First-principles data

Crystal & Symmetry & expt. & Theory & Result \\
\hline
antimony sulfobromide & Pnma, #62 & a = 8.178, b = 3.934, c = 9.7 Å (diffraction, on the paper's own axes) & optB88-vdW & cell length a 8.344 Å; lattice parameter b 3.984 Å; cell parameter along the c axis 9.873 Å \\
EuOs$_4$Sb$_{12}$ & Im$\bar{3}$, #204 & - & r²SCAN & energy required to separate the solid into free neutral atoms 4.04 eV atom⁻¹ \\